{"compound": "KSrI2Br", "space_group": "Cmcm", "method": "HSE06", "theoretical band gap [eV]": 4.77}
{"compound": "InPuSnBr6", "space_group": "P-31c", "method": "HSE06", "theoretical band gap [eV]": 2.25}
{"compound": "Fr2KPbF6", "space_group": "Fm-3m", "method": "HSE06", "theoretical band gap [eV]": 1.40}
{"compound": "Mg2SiO4", "space_group": "I-42d", "measured": "Mg2SiO4 (Pnma): optical gap = 8.4 eV (optical absorption and reflectivity)", "method": "HSE06", "theoretical band gap [eV]": 6.39}